* LaPdAuZn (R3m): MS1 density of states N(E) averaged over approximately EF ± 0.2 eV 0.500 states/eV per atom, average band velocity magnitude at EF 5.774 10⁵ m/s
* KSrHf2O6 (P4/mmm): r2SCAN density of states N(E) averaged over approximately EF ± 0.2 eV 0.578 states/eV per atom
* ordered LaOCl0.5Br0.5 (P4mm): PBEsol V/N 20 Å3/atom
* Cs2CaMgAs2 (P-4m2): BLYP V/N 37 Å3/atom
* Fr2MoCuI6 (Fm-3m): PBE0 (remark: not the ground state) lowest ω_opt(Γ) (< 0 if imaginary) -40.64 1/cm
* CaZrO3 (calcium zirconate) (R-3): r2SCAN+D3(BJ) V/N 14 Å3/atom [experiment: CaZrO3 (Pm-3m): volume = 12.99 Å³/atom (diffraction)]
* NiS (nickel(II) sulfide) (R-3m): BEEF-vdW density of states N(E) averaged over approximately EF ± 0.2 eV 0.914 states/eV per atom, average band velocity magnitude at EF 3.255 10⁵ m/s
* CaLaCu4 (Imm2): HISS computed energy band gap 0.0 eV
* CsRbCaF4 (I4mm): LDA (remark: doubtful) hole effective mass (harmonic mean over directions) 3.576 mₑ
* Ti2TaBi (P4/mmm): r2SCAN C13 80.00 GPa, C33 234.3 GPa, C44 71.08 GPa, isotropic Poisson ratio (VRH) 0.279, longitudinal wave velocity of the polycrystalline aggregate 4.558 km s⁻¹, transverse elastic wave velocity in the polycrystal 2.523 km s⁻¹
* BaRuNiGe2 (I-4m2): LDA density of states N(E) averaged over approximately EF ± 0.2 eV 0.340 states/eV per atom
* Cs2PdCl6 (cesium hexachloropalladate(IV)) (Fm-3m): PBEsol computed energy band gap 1.4 eV
* SrCaSb (I4/mmm), at 6 GPa: LDA+SOC lowest ω_opt(Γ) (< 0 if imaginary) 67.85 1/cm
* ordered Si0.1Ge0.9 (I-4m2): GFN1-xTB (tight binding) lowest ω_opt(Γ) (< 0 if imaginary) 50.08 1/cm
* In2AlN3 (Fmm2): PET-OMAD-S (machine-learned potential) formation enthalpy -0.2 eV/atom
* SbAsN6 (R3), +1.5% uniaxial strain along [11-20]: r2SCAN+D4 lowest ω_opt(Γ) (< 0 if imaginary) 131.5 1/cm
* GeSb2SeTe3 (R3m): LDA Hill-averaged shear modulus GH 28.93 GPa, E_VRH 71.54 GPa, C11 93.32 GPa, C12 24.43 GPa, C13 30.22 GPa, C33 58.25 GPa
* PtCu4 (I4/m): EAM (force field) V/N 12 Å3/atom
* In3Al2N4Sb (R3m): r2SCAN V/N 17 Å3/atom
* In4PBiSb2 (R3m): r2SCAN density of states N(E) averaged over approximately EF ± 0.2 eV 0.056 states/eV per atom
* ordered GaP0.4As0.4Sb0.2 (I-4m2): r2SCAN formation enthalpy -0.4 eV/atom
* wurtzite gallium nitride, +3% biaxial strain in the (10-10) plane, other dimensions held: PET-MAD-S 1.6 (machine-learned potential) (remark: without LO-TO splitting) highest Γ-point phonon frequency 620 1/cm [experiment: unstrained GaN (P63mc): highest zone-centre phonon = 692 cm⁻¹ (300 K, inelastic x-ray scattering)]
* Mg2SiO4 (magnesium orthosilicate) (P-3m1): PBEsol average κL at 300 K 8.549 W/(m·K), in-plane (⊥ c) lattice thermal conductivity at 300 K 5.989 W/(m·K), lattice contribution to the c-axis thermal conductivity at 300 K 13.67 W/(m·K), average lattice thermal conductivity of the isotopically pure crystal at 300 K 8.703 W/(m·K) [experiment: Mg2SiO4 (forsterite, Pnma): thermal conductivity = 5.06 W/(m K) (293 K), thermal conductivity = 5.03 W/(m K) (293 K), thermal conductivity = 5.12 W/(m K) (average over directions)]
* Sr3Ca3Pt3Ag2Au (C2), +1.2% biaxial strain in the (100) plane: PET-OMat-S (machine-learned potential) lowest ω_opt(Γ) (< 0 if imaginary) 48.18 1/cm